DFT results

1. MoTe2, sheet, +4% biaxial strain in its plane: PBEsol softest optical mode frequency at q = 0 (negative if unstable) 115.5 cm⁻¹
2. Ba<sub>3</sub>ZrHf<sub>2</sub>O<sub>9</sub> (#123): PBEsol softest optical mode frequency at q = 0 (negative if unstable) 66.81 cm⁻¹, average ε<sub>∞</sub> 4.794, directionally averaged long-wavelength refractive index 2.190, Δn (n<sub>e</sub> − n<sub>o</sub>) -0.001
3. SrPbTi<sub>2</sub>O<sub>6</sub> (#123): HSE03 theoretical smallest direct gap 2.537 eV
4. PdNiGeSi (#26), +2% biaxial strain in the (001) plane: RPBE density of states N(E) averaged over approximately E<sub>F</sub> ± 0.2 eV 0.312 states/eV per atom
5. Tl<sub>2</sub>AlGaSe<sub>2</sub>Te<sub>2</sub>, ultrathin sheet: PBE+D3(BJ) (remark: doubtful) ionization energy 5.47 eV
6. BaSrTi<sub>2</sub>O<sub>6</sub> (#8): PBE0 theoretical bandgap 4.29 eV; vs expt.: Ba0.5Sr0.5TiO3 (alloy, Pm-3m): optical gap 3.96 eV (film)
7. MgZnO2 (P-4m2): PBE lattice parameter a 3.284 angstrom, cell length c 4.550 angstrom, ρ<sub>calc</sub> 4.117 g/cc, average nearest-neighbour interatomic distance 1.991 angstrom
8. Ta<sub>7</sub>Fe<sub>6</sub>B<sub>2</sub>C<sub>6</sub> (#175): PBE cell volume per atom 11.2 Å³ per atom
9. IrCu5Al6 (Pmmm): r2SCAN formation energy -0.36 eV atom⁻¹
10. BaAl2Si2O8 (P-3): PBEsol lattice parameter a 5.294 angstrom, cell length c 7.840 angstrom, ρ<sub>calc</sub> 3.277 g/cc, average nearest-neighbour interatomic distance 1.726 angstrom; vs expt.: a = 5.25, c = 7.84 Å (X-ray diffraction); BaAl2Si2O8 (celsian, C2/c): density 3.34 g/cm³
11. HfWC<sub>2</sub> (#166), -1.2% biaxial strain in the (11-20) plane: r2SCAN density of states N(E) averaged over approximately E<sub>F</sub> ± 0.2 eV 0.260 states/eV per atom, mean Fermi velocity ⟨v<sub>F</sub>⟩ 6.494 10⁵ m/s, strain energy per atom 7.058 meV/atom, mean in-plane stress σ<sub>∥</sub> (positive = tensile) -8.540 GPa
12. Nb<sub>4</sub>TaN<sub>5</sub> (#187), -2% uniaxial strain along [0001]: PBEsol strain averaged over the two transverse directions 0.372 %
13. GaAlN<sub>2</sub> (#156), -2.4% biaxial strain in the (0001) plane: r2SCAN theoretical smallest direct gap 3.449 eV
14. Co2Ni3Cu2 (R3m), -3% biaxial strain in the (0001) plane, other dimensions held: PBE average nearest-neighbour interatomic distance 2.426 angstrom, shortest bond length from Cu to its first coordination sphere 2.426 angstrom, maximum distance from Cu to its first-shell neighbors 2.549 angstrom
15. SnSiC2 (P63mc): PBE (remark: without LO-TO splitting) highest Γ-point phonon frequency 854 cm⁻¹
16. NaYbS2 (R-3m), -1% uniaxial strain along [0001]: r2SCAN (remark: 4f levels left out) strain energy per atom 0.504 meV/atom, applied uniaxial stress (σ > 0 for tension) -0.721 GPa
17. Ca<sub>2</sub>MgZn<sub>3</sub>O<sub>6</sub> (#146), -2% biaxial strain in the (0001) plane: PBE lattice parameter a 5.891 angstrom, cell length c 16.36 angstrom, ρ<sub>calc</sub> 4.019 g/cc, average nearest-neighbour interatomic distance 2.015 angstrom, shortest bond length from Ca to its first coordination sphere 2.170 angstrom, maximum distance from Ca to its first-shell neighbors 2.516 angstrom
18. Ge<sub>3</sub>Si (#187), -3% uniaxial strain along [0001]: Tersoff (force field) softest optical mode frequency at q = 0 (negative if unstable) 74.90 cm⁻¹
19. Sr<sub>3</sub>Fe<sub>2</sub>O<sub>5</sub> (#71), +1% biaxial strain in the (001) plane: optB86b-vdW (remark: doubtful) net magnetic moment μ 0.50 μB/atom
20. NaBaZrBiO<sub>6</sub> (#131): MACE-MPA-0 (machine-learned potential) cell volume per atom 15.1 Å³ per atom
21. TiSi<sub>5</sub>N<sub>8</sub> (#82), at 9 GPa: GLLB-SC theoretical bandgap 4.61 eV
22. InGaAsSb (R3m): revPBE density of states N(E) averaged over approximately E<sub>F</sub> ± 0.2 eV 0.103 states/eV per atom
23. FeRu (Pm-3m): PBEsol (remark: without LO-TO splitting) highest Γ-point phonon frequency 197 cm⁻¹
24. In<sub>2</sub>NAs (#31), +2.4% biaxial strain in the (001) plane: PW91 (remark: doubtful) strain energy per atom 9.352 meV/atom
25. ScAlN<sub>2</sub> (#166), +2% biaxial strain in the (11-20) plane: PW91 electron effective mass m* 0.40 m_e
26. Ga<sub>2</sub>Te<sub>3</sub>, ultrathin sheet, on the lattice of In2Te3: r2SCAN E<sub>vac</sub> − E<sub>F</sub> 5.59 eV
27. CdZnTe<sub>2</sub> (#160), -3% biaxial strain in the (0001) plane: PBEsol (remark: doubtful) strain energy per atom 15.47 meV/atom
28. VSTe, ultrathin sheet: PBEsol net magnetic moment μ 0.24 μB/atom
29. 3R-MoS<sub>2</sub> (#160), at 2 GPa: PBE+D3(BJ) volume change -3.438 %
30. TaNbO<sub>5</sub> (#11), +1.12% shear strain between [010] and [100]: SevenNet-l3i5 (machine-learned potential) strain energy per atom 0.283 meV/atom, tangential stress 0.563 GPa
31. NbCl<sub>5</sub> (#87): PBE+D3(BJ) electron effective mass m* 1.35 m_e
32. LaLuAl2O6 (Pm): r2SCAN cell volume per atom 12.1 Å³ per atom